rhombohedral Ge1 Sb2 Te4 (R3m), biaxially strained by -3% in the (0001) plane | rev-vdW-DF2 | theoretical bandgap 0.00 eV
tetragonal SrCaFe2O6 (strontium calcium iron oxide) (P4/mmm), +3% biaxial strain in (100), no Poisson relaxation | PBE | mean density of states in a window of roughly ±0.2 eV centred on E_F 0.227 states/eV per atom | spin polarization ratio near the Fermi energy -24.31 % | maximum local spin moment 2.990 μ_B | half-trace of the in-plane stress tensor (compression negative) 8.955 GPa
tetragonal Mg2Zn3O5 (magnesium zinc oxide) (I-4m2) | rigid-ion Morse (force field) | bulk modulus B 139 GPa
trigonal Ga1 In1 P1 Sb1 (P3m1) | PBEsol (remark: without LO-TO splitting) | ω_max(Γ) 329 1/cm
orthorhombic Cu-In compound CuIn2 (Amm2), pressurized to 1 GPa | PBEsol | cell length a 4.195 Å | length of lattice vector b 3.049 Å | unit-cell parameter c 19.79 Å | volumetric mass density 7.696 g/cm^3 | average nearest-neighbor distance 2.730 Å | minimum distance from In to its nearest neighbors 2.599 Å
tetragonal Ba2SnRuO6 (barium tin ruthenium oxide) (P4/mmm) | PBE | volume 14.1 Å3/atom
LaLuAl2O6 (I-42m), -0.75% biaxial strain in the (001) plane | PBE | directional harmonic mean hole mass ⟨1/m_h*⟩⁻¹ 0.987 mₑ | total energy per atom referenced to zero strain 1.295 meV/atom | half-trace of the in-plane stress tensor (compression negative) -2.378 GPa
S3 Sb2, two-dimensional structure, ε_xx = +4.8%, other strain components zero, x ∥ shortest lattice vector | HSE06@PBE | VBM depth below vacuum 6.13 eV
SbVC2, sheet, -1.2% biaxial strain in its plane | r2SCAN (remark: doubtful) | VBM depth below vacuum 6.11 eV
trigonal ScInN2 (scandium indium nitride) (P3m1) | HSEsol | theoretical bandgap 2.29 eV
trigonal C2 Si1 Zr1 (P3m1), +1.6% biaxial strain in (0001), no Poisson relaxation | r2SCAN | lowest zone-center optical phonon frequency (negative if imaginary) 18.43 1/cm | average ε_∞ 12.45 | n_avg (long-wavelength limit, mean over directions) 3.529
Si | r2SCAN | Hill-averaged shear modulus G_H 69.35 GPa | Hill-averaged Young's modulus 168.1 GPa | stiffness matrix element C11 168.6 GPa | stiffness matrix element C12 61.63 GPa | stiffness matrix element C44 82.53 GPa; vs expt.: shear modulus = 63.7 GPa (300 K, sqrt(C44(C11-C12)/2) from single-crystal constants), Young's modulus = 163 GPa (single crystal, listed for {111} crack plane), C11 = 165.64 GPa (diamond, single crystal), C12 = 63.9 GPa (diamond, single crystal, pure), C44 = 79.57 GPa (diamond, 293 K)
BiInGa2O6 (R3), +3.6% shear strain between [1-100] and [0001] | PBE+D3 | theoretical bandgap 1.90 eV
monoclinic Ge1 O6 Sn1 Zn2 (C2/m) | r2SCAN (remark: doubtful) | directional harmonic mean hole mass ⟨1/m_h*⟩⁻¹ 1.448 mₑ
orthorhombic SrNbO3 (strontium niobium oxide) (Imma) | r2SCAN+rVV10 | mean density of states in a window of roughly ±0.2 eV centred on E_F 0.268 states/eV per atom
PbTiSe3 (lead titanium selenide), two-dimensional structure | LDA | mean density of states in a window of roughly ±0.2 eV centred on E_F 0.384 states/eV per atom
trigonal Al3 As1 P1 Sb1 (P3m1) | PET-OMAD-S+D3(BJ) (machine-learned potential) | lowest zone-center optical phonon frequency (negative if imaginary) 50.52 1/cm
cubic KSnH3 (potassium tin hydride) (Pm-3m) | LDA (remark: without LO-TO splitting) | ω_max(Γ) 618 1/cm
Al3PAs2 (P3m1) | PBE | volume 22.7 Å3/atom
face-centered cubic Ta | PW91 (remark: doubtful: the cell is unstable against strain in DFT) | stiffness matrix element C11 104.5 GPa | stiffness matrix element C12 233.1 GPa | stiffness matrix element C44 48.79 GPa
tetragonal KNaAl2Te4 (potassium sodium aluminum telluride) (I422), +3% [001] uniaxial strain, lateral dimensions fixed | PBEsol | average nearest-neighbor distance 2.878 Å | minimum distance from Te to its nearest neighbors 2.663 Å | maximum distance from Te to its first-shell neighbors 2.663 Å
rocksalt LaS (Fm-3m) | LDA | bulk modulus B 96 GPa; vs expt.: bulk modulus = 89 GPa (powder, synchrotron X-ray diffraction in a diamond anvil cell)
TaMoS2Te2 (P3m1), +2.4% biaxial strain in the (0001) plane | PBE+D3(BJ) | volume 22.0 Å3/atom
tetragonal Ba2ZrTiO6 (barium zirconium titanium oxide) (P4/mmm) | PBE (remark: doubtful: it includes the strain energy of another functional's geometry) | formation enthalpy -3.16 eV atom⁻¹